Computed values

HSE06@PBE run on ZnGa₂Se₄ [I4̄], on the lattice of CdGa2Se4 finished: theoretical smallest direct gap = 2.019 eV; vs observed: unstrained ZnGa2Se4 (defect chalcopyrite, I-4): band gap = 2.2 eV (298 K, approximate)
PBE run on EuSnN₂ [P3m1], +0.8% biaxial strain in the (0001) plane finished: lattice constant a = 3.785 Å, lattice constant c = 5.958 Å, density = 6.709 g/cm³, mean distance to the nearest neighbour = 2.176 Å, shortest distance from N to its first shell of neighbours = 2.057 Å, longest distance from N to its first shell of neighbours = 2.512 Å
PBE run on ZrTaMn [Imma], -3% biaxial strain in the (010) plane, other dimensions held finished: density of states within about 0.2 eV of the Fermi level = 0.781 states/eV per atom, energy relative to the unstrained cell = 41.04 meV/atom, mean in-plane stress, positive in tension = -13.25 GPa
r2SCAN run on ZrTa3C4 [Pmm2] finished: density of states within about 0.2 eV of the Fermi level = 0.710 states/eV per atom
RPBE run on ordered Zr₀.₅Ti₀.₅Si [Pmmn] finished: volume = 17 Å³ per atom
revPBE run on TaNbFe₄In₂ [R3̄m], +2.4% biaxial strain in the (0001) plane (remark: doubtful) finished: density of states within about 0.2 eV of the Fermi level = 0.260 states/eV per atom
TPSS run on PtNiSi [P3m1] finished: density of states within about 0.2 eV of the Fermi level = 0.386 states/eV per atom
HSE06 run on cubic LaFeO₃ [Pm3̄m], at 6 GPa (remark: doubtful) finished: largest spin moment on one atom = 4.251 μB; vs observed: LaFeO3 (orthorhombic perovskite, Pnma) at ambient pressure: ordered moment = 4.6 μB (for Fe)
GLLB-SC run on Cd₄SSe₂Te [P3m1], +1.5% biaxial strain in the (0001) plane finished: theoretical band gap = 0.7 eV
PBEsol run on Mg3S2Se [P3m1], at 3 GPa finished: theoretical band gap = 2.8 eV
HSE06@PBE run on CaWO4 [I41/a], -2% biaxial strain in the (001) plane finished: theoretical smallest direct gap = 5.839 eV
optB88-vdW run on VMoN2 [R-3m] finished: formation energy = -1.0 eV per atom